GGA-PBEsol gives AlB2-type VB2 (P6/mmm) a density of electronic states g(E) within roughly 0.2 eV on either side of the Fermi level of 0.391 states/eV per atom and an average vF of 5.032 10⁵ m/s.
rVV10 predicts that trigonal WSnTe4 (P3m1, No. 156) has a density of electronic states g(E) within roughly 0.2 eV on either side of the Fermi level of 0.700 states/eV per atom.
GGA-PBE gives TiTaGe2Si2 (C2) a density of electronic states g(E) within roughly 0.2 eV on either side of the Fermi level of 0.285 states/eV per atom.
vdW-DF2 predicts that PbCdSe2 (P-6m2) (on the lattice of PbZnSe2) has a density of electronic states g(E) within roughly 0.2 eV on either side of the Fermi level of 0.411 states/eV per atom.
GGA-PBEsol gives L12 Fe3Pt (Pm-3m) (-1% uniaxial strain along [001]) a density of electronic states g(E) within roughly 0.2 eV on either side of the Fermi level of 1.156 states/eV per atom, a spin polarization near EF of -35.62 %, a largest single-site spin moment (m_max) of 2.529 μB, a strain energy of 0.289 meV atom⁻¹ and a σ (uniaxial, tension positive) of -0.717 GPa. In experiments on unstrained Fe3Pt (Pm-3m), the ordered moment is 2.7 μB (for Fe).
DFT-LDA gives tetragonal Nb5As4 (I4/m, No. 87) a density of electronic states g(E) within roughly 0.2 eV on either side of the Fermi level of 0.426 states/eV per atom.
r2SCAN meta-GGA gives orthorhombic ordered AgSn0.5Si0.5 (Pmn2_1, No. 31) (in the Pt2SnSi lattice) a density of electronic states g(E) within roughly 0.2 eV on either side of the Fermi level of 0.330 states/eV per atom.
GGA-PBE predicts that monoclinic TiGeSi (C2/c, No. 15) (+1.5% [100] uniaxial strain) has a density of electronic states g(E) within roughly 0.2 eV on either side of the Fermi level of 0.364 states/eV per atom, a strain energy of 2.293 meV atom⁻¹ and a σ (uniaxial, tension positive) of 3.422 GPa.
GGA-PBE predicts that monoclinic Ni3Au3Sn2 (Pm, No. 6) (remark: doubtful: the average over energy may be far from the value at the Fermi level itself, and can even change the other way) has a density of electronic states g(E) within roughly 0.2 eV on either side of the Fermi level of 0.510 states/eV per atom.
LAK gives PbGe7 (Pmm2) (+1.5% shear strain between [100] and [010]) a density of electronic states g(E) within roughly 0.2 eV on either side of the Fermi level of 0.020 states/eV per atom.
non-SCC DFTB+LJ (tight binding) predicts that BN (P-6m2) has a density of electronic states g(E) within roughly 0.2 eV on either side of the Fermi level of 0.144 states/eV per atom.
optB88-vdW predicts that monoclinic Si4C3Ge (Cm, No. 8) (-1% [001] uniaxial strain) has a density of electronic states g(E) within roughly 0.2 eV on either side of the Fermi level of 0.106 states/eV per atom.
PBE+D3(BJ) predicts that hexagonal SbTaS2Se2 (P-6m2, No. 187) (+0.5% [11-20] uniaxial strain) has a density of electronic states g(E) within roughly 0.2 eV on either side of the Fermi level of 0.604 states/eV per atom, a strain energy of 0.195 meV atom⁻¹ and a σ (uniaxial, tension positive) of 0.568 GPa.
optB86b-vdW predicts that tetragonal InH2F (P4/mmm, No. 123) has a density of electronic states g(E) within roughly 0.2 eV on either side of the Fermi level of 0.067 states/eV per atom.
PBE+D4 gives Ga3PNSb (Imm2) a density of electronic states g(E) within roughly 0.2 eV on either side of the Fermi level of 0.204 states/eV per atom.
GGA-PBE predicts that Rh3Al (P-6m2) has a density of electronic states g(E) within roughly 0.2 eV on either side of the Fermi level of 1.204 states/eV per atom and an average vF of 2.985 10⁵ m/s.
GGA-PBEsol predicts that monoclinic Ni2Cu3 (C2/m, No. 12) (under biaxial strain of +0.75% in the (100) plane) (remark: doubtful) has a density of electronic states g(E) within roughly 0.2 eV on either side of the Fermi level of 0.726 states/eV per atom.
WC+SOC gives B2 RuAl (Pm-3m) (+1.5% biaxial strain in the (111) plane, other dimensions held) a density of electronic states g(E) within roughly 0.2 eV on either side of the Fermi level of 0.803 states/eV per atom and an average vF of 5.395 10⁵ m/s.
GGA-PBEsol predicts that Ti2CN (R-3m) (+4.5% shear strain between [0001] and [11-20]) has a density of electronic states g(E) within roughly 0.2 eV on either side of the Fermi level of 0.321 states/eV per atom, an average vF of 6.062 10⁵ m/s, a strain energy of 13.52 meV atom⁻¹ and a shear component of the stress tensor of 9.856 GPa.
rev-vdW-DF2 gives orthorhombic ScB2N3 (Fmm2, No. 42) a density of electronic states g(E) within roughly 0.2 eV on either side of the Fermi level of 0.260 states/eV per atom.
GGA-PBE gives tetragonal Pb2BiTaO6 (P4/mmm, No. 123) (at 3 GPa) a density of electronic states g(E) within roughly 0.2 eV on either side of the Fermi level of 0.180 states/eV per atom.
r2SCAN meta-GGA predicts that tetragonal SrAl4 (I4/mmm, No. 139) (-1.5% [001] uniaxial strain) has a density of electronic states g(E) within roughly 0.2 eV on either side of the Fermi level of 0.234 states/eV per atom.
GGA-PBEsol predicts that Ir3Pb (Pm-3m) has a density of electronic states g(E) within roughly 0.2 eV on either side of the Fermi level of 1.315 states/eV per atom.
DFT-LDA gives tetragonal ZnCu3O4 (P4mm, No. 99) a density of electronic states g(E) within roughly 0.2 eV on either side of the Fermi level of 0.370 states/eV per atom.